Ba3SrMo4O16 in P1, N substituting for O (site 16 of 16), 1 in 32
functional: r2SCAN
total spin magnetic moment of the cell: 1 μ_B
maximum spin magnetic moment on a single atom: 0.557 μ_B

monoclinic TiTaNbAl9 in No. 8
functional: SevenNet-0 (machine-learned potential)
cell volume per atom: 16 Å3/atom

trigonal Fe2Co6NiSi3 in No. 164
functional: PET-OMat-S (machine-learned potential)
Hill-averaged shear modulus GH: 62.47 GPa
modulus of elasticity (Hill average): 170.0 GPa
elastic tensor component C11: 339.8 GPa
elastic tensor component C12: 155.7 GPa
elastic tensor component C13: 116.7 GPa
elastic tensor component C33: 369.4 GPa

W4S3Se5 in P3m1, N substituting for S (site 2 of 3), 1 in 9
functional: PBE
remark: doubtful: it includes the strain energy of another functional's geometry
substitution energy E_sub: 1.4 eV

α-quartz GeO2 in P3221, (0001) surface, 7.6 Å film
functional: HSE06@PBE
calculated band-gap energy: 4.6 eV
measured: bulk GeO2 (hexagonal, quartz type, P3121): band gap 6.6 eV

AgCu, (001) film, about 9 Å thick, with Ni for the outermost Ag
functional: LDA
calculated band-gap energy: 0.0 eV

norsethite BaMgC2O6 in No. 166, (11-20) facet, 5.0 Å thick
functional: PBEsol
E_vac − E_VBM: 6.5 eV

monoclinic Hf2ZrSe6 in No. 12, ultrathin sheet, 1L
functional: LDA
remark: doubtful: it includes the strain energy of another functional's geometry
energy of cleavage: 0.3 J/m²

rhombohedral W3Cr2MoN6 in No. 146
functional: PET-OMat-S (machine-learned potential)
elastic tensor component C44: 272.1 GPa
highest Γ-point phonon frequency of the simulation cell: 652.2 cm⁻¹
VRH Poisson's ratio: 0.239
isotropic aggregate VP: 7.294 km/s
speed of sound (shear waves, polycrystal): 4.270 km/s
elastic Debye temperature θD: 664.6 K

hexagonal ordered Sn0.25Si0.75 in No. 187, neutral missing Si atom (VSi) (next to 1 Si and 3 Sn), 32-atom supercell, Si-rich conditions
functional: PBE
formation energy: 1.0 eV

monoclinic magnesium metasilicate in No. 12
functional: PBE+D3(BJ)
conduction-band effective mass: 0.43 m_e

Al2Cl5F, ultrathin sheet
functional: PBE
remark: doubtful
E_vac − E_VBM: 7.8 eV

Hg2SSe in P3m1, (11-20) surface, 4.3 Å film
functional: PBEsol
EA: 4.1 eV

cubic Laves phase HfFe2, neutral missing Hf atom (VHf), 24-atom supercell, Fe-rich conditions
functional: PBE
formation energy: 2.4 eV

wurtzite cadmium sulphide, (10-10) facet, 3.6 Å thick
functional: LDA
E_vac − E_VBM: 6.0 eV
measured: CdS (P63mc): ionisation energy 7.26 eV (photoemission)

HfB2 in P-3m1
functional: r2SCAN
unit-cell parameter a: 3.136 Å
c-axis length: 3.481 Å

orthorhombic ordered Sn0.375Si0.625 in No. 38, neutral missing Si atom (VSi) (site 1 of 4), periodic cell with 32 atoms
functional: TASK
calculated energy gap between occupied and unoccupied states: 0.000 eV

wurtzite GaP in P63mc
functional: PBE
unit-cell parameter a: 3.882 Å
c-axis length: 6.395 Å
density ρ: 4.008 g/cm3
⟨dNN⟩: 2.381 Å
average distance between Ga and its 4 nearest neighbours: 2.384 Å
measured: GaP (P63mc): a = 3.842, c = 6.335 Å (nanostructure, synchrotron X-ray diffraction); GaP (zincblende, F-43m): density 4.14 g/cm³ (300 K)

Cu3Au-type MnZn3, (111) facet, 6.6 Å thick
functional: PET-OMat-S (machine-learned potential)
remark: not the ground state
specific surface energy: 1.0 J/m²

Cd2Zn4Se3Te3 in P3m1, neutral Te vacancy (site 1 of 3), 36-atom cell, from the pure elements
functional: WC
remark: doubtful: it includes the strain energy of another functional's geometry
formation energy: 2.8 eV

monoclinic ScVAs2Cl2 in No. 6, ultrathin sheet, 2 monolayers
functional: PBE+D2
calculated band-gap energy: 0.0 eV

rhombohedral ScAl5N6 in No. 146, O atom occupying a N lattice site (ON) (site 4 of 4), 1/12 substitution
functional: PBE
unit-cell parameter a: 5.567 Å
c-axis length: 15.32 Å
average nearest-neighbor distance at the 4-coordinate dopant site: 2.040 Å
per-atom volume change ΔV/V0: 1.513 %

tetragonal Zn4GeSiO8 in No. 82, neutral interstitial Si (Si_i), periodic cell with 28 atoms
functional: GLLB-SC
calculated maximum gap around the Fermi energy: 3.683 eV
calculated energy gap between occupied and unoccupied states: 3.683 eV

HfZr in P-6m2, (11-20) surface, 6.3 Å film
functional: PBEsol
specific surface energy: 1.9 J/m²

orthorhombic SnSi2O6 in No. 21
functional: rigid-ion Morse (force field)
cell volume per atom: 17 Å3/atom

rhombohedral Sb3As in No. 160
functional: PET-OMat-S (machine-learned potential)
formation energy from the elements: 0.0 eV atom⁻¹

wurtzite magnesium selenide, (11-20) facet, 8.4 Å thick
functional: PW91
EA: 3.2 eV

monoclinic TaMoS4 in No. 6, ultrathin sheet, 1L
functional: r²SCAN+rVV10
electronic DOS in a window of about ±0.2 eV centered on the Fermi energy: 0.402 states/eV per atom

trigonal Pb2SnSe3 in No. 164, (11-20) facet, 6.4 Å thick
functional: revTPSS
remark: doubtful: it includes the strain energy of another functional's geometry
specific surface energy: 0.5 J/m²

2H-SiC in P63mc, (10-10) surface, 13.4 Å film, hydrogen-capped
functional: r2SCAN
calculated band-gap energy: 3.0 eV
measured: bulk SiC (2H, P63mc): band gap 3.33 eV (indirect, exciton gap)

monoclinic cobalt monogermanide, (100) facet, 17.1 Å thick
functional: PBEsol
work function φ: 4.6 eV

orthorhombic B3N2P in No. 44, (100) facet, 6.9 Å thick
functional: HSE06@PBE
EA: 3.9 eV